trigonal PbSi3CGe3 (P3m1, trigonal) | LDA (remark: doubtful: it includes the strain energy of another functional's geometry) | enthalpy of formation: 0.34 eV/atom
trigonal In6P2AsSb3 (P3m1, trigonal) | SevenNet-l3i5 (machine-learned potential) | V/N: 32.0 Å3/atom
triclinic C20H13Br2N (P-1, triclinic) | LDA (remark: doubtful) | electron effective mass: 6.09 m0
tetragonal Pb4SbAsBr2 (I-4m2, tetragonal) | r²SCAN | V/N: 32.9 Å3/atom
tetragonal Rb4HfSe4 (I-42m, tetragonal), +0.75% biaxial strain in the (001) plane | MACE-MPA-0 (machine-learned potential) | V/N: 51.0 Å3/atom
tetragonal IrAg2Ni (I4/mmm, tetragonal) | GGA-PBEsol | net magnetization: 0.24 μB per atom
tetragonal AgGaGeSe4 (I-4, tetragonal) | MACE-MPA-0 (machine-learned potential) | bulk modulus B: 30 GPa
inverse Heusler Fe2CoGe, +2% biaxial strain in the (110) plane, other dimensions held | GGA-PBEsol | orbital magnetic moment μL of the most magnetic species: 0.037 μB | ΔE vs. the undeformed cell: 13.68 meV/atom | mean in-plane normal stress in the tension-positive convention: 9.295 GPa
Pt5GeP (P4/mmm) | MACE-MPA-0 (machine-learned potential) | elastic tensor component C44: 27.92 GPa | ν (Hill average): 0.406 | longitudinal acoustic velocity (polycrystalline average): 3.973 km/s | vt (polycrystal): 1.577 km/s | elastic-constant Debye temperature TD: 213.1 K
hexagonal TiRuAs (P-62m, hexagonal) | HSE | calculated energy band gap: 0.00 eV
tetragonal ordered Ba3Si0.5Ge0.5O (P4/mmm, tetragonal) | HSE | lowest q = 0 optical phonon frequency ν_opt (minus sign if imaginary): 27.16 cm^-1
hexagonal Xe (P63/mmc, hexagonal) | HSE06+D3 | calculated energy band gap: 7.38 eV; vs measured: Xe (solid, Fm-3m): band gap = 9.3 eV (55 K)
InGa3N4 (R3m), +1.5% shear strain between [0001] and [1-100] | GGA-PBEsol | electron effective mass: 0.09 m0
monoclinic MnIrO4 (P2/m, monoclinic) | r²SCAN+rVV10 (remark: doubtful) | lattice parameter a: 4.634 Å | unit cell dimension b: 2.996 Å | cell parameter along the c axis: 5.146 Å | crystallographic density Dx: 7.773 g cm⁻³ | average nearest-neighbour interatomic distance: 1.932 Å | angle between the a and c axes of the conventional cell: 111.5 °
rhombohedral Al6N5As (R3, rhombohedral) | GGA-PBEsol | arithmetic mean of the Voigt and Reuss shear moduli: 88.12 GPa | Hill-averaged Young's modulus: 223.6 GPa | elastic tensor component C11: 295.9 GPa | elastic tensor component C12: 114.5 GPa | elastic tensor component C13: 85.09 GPa
tetragonal Sr2ZrPt3Sb4 (P-4m2, tetragonal) | HSE | density of states N(E) averaged over approximately EF ± 0.2 eV: 0.363 states/eV per atom
tetragonal Cu2CdSnTe4 (I-42m, tetragonal), -2.4% biaxial strain in the (110) plane | GGA-PBEsol | ΔE vs. the undeformed cell: 9.539 meV/atom | mean in-plane normal stress in the tension-positive convention: -2.123 GPa
monoclinic SrCd2Sn2 (P21/m, monoclinic) | r²SCAN | calculated energy band gap: 0.00 eV
hexagonal Zr6MnSn2 (P-62m, hexagonal) | SOGGA11 | calculated energy band gap: 0.00 eV
trigonal Mn2FePt9 (P-3m1, trigonal) | r²SCAN+rVV10 | density of states N(E) averaged over approximately EF ± 0.4 eV: 0.618 states/eV per atom | spin polarization ratio near the Fermi energy: 10.05 % | largest local spin magnetic moment μ_spin: 4.122 μB
orthorhombic ordered Sr0.5Ca0.5HfO3 (Pmn21, orthorhombic) | r²SCAN (remark: doubtful) | V/N: 13.1 Å3/atom
hexagonal Nb3VSi2Sn2 (P-6m2, hexagonal) | HSE | V/N: 18.2 Å3/atom
VPt3 (Pm-3m), at 6 GPa | GGA-PBEsol | lattice parameter a: 3.842 Å | crystallographic density Dx: 18.63 g cm⁻³ | average nearest-neighbour interatomic distance: 2.717 Å | shortest V–X distance (X in the first shell): 2.717 Å | maximum first-shell bond length around vanadium: 2.717 Å | relative volume change: -2.044 %; vs measured: VPt3 (Pm-3m) at ambient pressure: a = 3.879 Å (diffraction)
tetragonal Pd2AuGa (P42/mmc, tetragonal) | PET-OMat-S (machine-learned potential) (remark: without LO-TO splitting) | highest phonon wavenumber at q = 0 (without LO–TO splitting): 222 cm^-1